LDA predicts that B3GaN4 (P3m1, no. 156) has an electron effective mass m* of 0.58 m₀.
r²SCAN gives Al7NAs6 (R3, no. 146) an electron effective mass m* of 0.31 m₀.
GGA-PBEsol predicts that CdCu2SiSe4 (I-42m, no. 121) has a formation energy from the elements of -0.36 eV atom⁻¹.
GGA-PBEsol gives SnHgS2 (P3m1, no. 156) (remark: doubtful: it relaxed to a cell whose proportions differ from the given one's by over 8%) a volume of 26.4 Å³ per atom.
r²SCAN gives BaAsF (Cmcm, no. 63) (remark: without LO-TO splitting) an ω_max(Γ) of 243 cm^-1.
GGA-PBEsol predicts that Cd3AsClI2 (Pm, no. 6) has a volume of 34.4 Å³ per atom.
SCAN gives Ag2TiCrS4 (P2/m, no. 10) (remark: doubtful: it includes the strain energy of another functional's geometry) a formation energy from the elements of -0.91 eV atom⁻¹.
As measured, unstrained CdIn2O4 (Fd-3m) has a volume of 13.75 Å³/atom (diffraction). GGA-PBEsol gives spinel CdIn2O4 (Fd-3m) (+1% biaxial strain in the (110) plane) a volume of 14.0 Å³ per atom.
GGA-PBEsol gives RuPtAl2 (Pmmm, no. 47) a compression modulus of 214 GPa.
As measured, CaWO4 (I41/a) has a refractive index of 1.94 (at 420 nm). HSE06+BSE gives scheelite-type CaWO4 an Eb^exc of the direct-exciton ground state of 1.674 eV, a lowest optically allowed excitonic transition energy of 4.352 eV and a refractive index at 589 nm including excitonic effects of 2.003.
r2SCAN+SOC predicts that LaW2Si2C (P4/mmm) has a mean density of states in a window of roughly ±0.2 eV centred on EF of 0.369 states/eV per atom.
OFR2 gives ScIn2AlN4 (Cmmm, no. 65) a volume of 11.3 Å³ per atom.
Experimentally, NiSc (Pm-3m) has a volume of 15.94 Å³/atom (diffraction). AM05 predicts that NiSc (Cmcm) has a volume of 16.0 Å³ per atom.
PET-OMat-S (machine-learned potential) predicts that ScHfCo4 (F-43m, no. 216) has a compression modulus of 149 GPa.
r²SCAN predicts that Cu2InGaO4 (C2/m, no. 12) has a D_calc of 6.354 g/cc, an average nearest-neighbor distance ⟨dNN⟩ of 1.896 angstrom, a lattice constant a of 11.62 angstrom, a unit-cell edge length b of 3.127 angstrom, a c-axis length of 5.465 angstrom and an angle β between the conventional lattice vectors a and c of 98.52 deg.
PBEsol+DMFT gives Ru2PtNi (Pmmm, no. 47) a computed Eg of 0.00 eV.
LDA gives NiPSe (P3m1, no. 156) a computed Eg of 0.00 eV.
r²SCAN predicts that Zr2NiPb (P21/m) has a formation energy from the elements of -0.32 eV atom⁻¹.
PET-OMat-S (machine-learned potential) predicts that cadmoselite (CdSe) ((0001) biaxial strain, ε = -1.5%) has an energy relative to the unstrained structure of 3.402 meV atom⁻¹ and a mean in-plane stress (negative in compression) of -1.211 GPa.
HSE06+BSE predicts that RbClF2 (C2/m) (on the lattice of CsClF2) has an Eb^exc of the direct-exciton ground state of 5.172 eV.
SevenNet-l3i5 (machine-learned potential) gives ZnLa3O (Pm-3m, no. 221) a polycrystalline longitudinal sound velocity of 3.531 km s⁻¹, a transverse sound velocity vt of the polycrystalline aggregate of 1.696 km s⁻¹ and a ΘD (elastic) of 191.0 K.
r²SCAN predicts that Sr5CaMg2Ag4 (I4/mmm, no. 139) (with the lattice vectors of BaSr5Mg2Ag4) has a computed Eg of 0.00 eV.
rVV10 predicts that W2SnS3Se3 (Cm, no. 8) ((001)-plane biaxial strain: +1.6%, cell clamped out of plane) has an energy relative to the unstrained structure of 3.500 meV atom⁻¹ and a mean in-plane stress (negative in compression) of 1.493 GPa.
r2SCAN+D3(BJ) gives CaAgSeCl (R-3m) (+3% biaxial strain in the (0001) plane, other dimensions held) an energy relative to the unstrained structure of 13.90 meV atom⁻¹ and a mean in-plane stress (negative in compression) of 2.864 GPa.
GGA-PBEsol gives LaFe2C2 (Fmmm, no. 69) a mean density of states in a window of roughly ±0.4 eV centred on EF of 0.721 states/eV per atom.
r2SCAN+rVV10 predicts that Mg4Au4GaSn3 (P-43m, no. 215) has a mean density of states in a window of roughly ±0.4 eV centred on EF of 0.325 states/eV per atom.
r²SCAN predicts that NbWRu6Si4 (I4/mmm, no. 139) (uniaxial strain ∥ [001]: +1%, transverse dimensions constant) has a mean density of states in a window of roughly ±0.4 eV centred on EF of 0.484 states/eV per atom, an energy relative to the unstrained structure of 1.764 meV atom⁻¹ and a σ (uniaxial, tension positive) of 4.170 GPa.
HSE gives Sr3S2Se (P-3m1) a computed min. direct gap of 3.780 eV.
GGA-PBEsol gives BeCd3SeTe3 (P3m1) a ΘD (elastic) of 184.0 K.
vdW-DF-cx gives CsVTe3 (C2221, no. 20) (remark: doubtful: it includes the strain energy of another functional's geometry) a formation energy from the elements of -0.58 eV atom⁻¹.
HSE predicts that NbZnCu4 (F-43m, no. 216) has a compression modulus of 143 GPa.
r²SCAN predicts that VCrPt4 (Pmmm, no. 47) (under uniaxial strain of -1.5% in the [010] direction) (remark: doubtful) has a net spin moment of 0.24 μ_B/atom.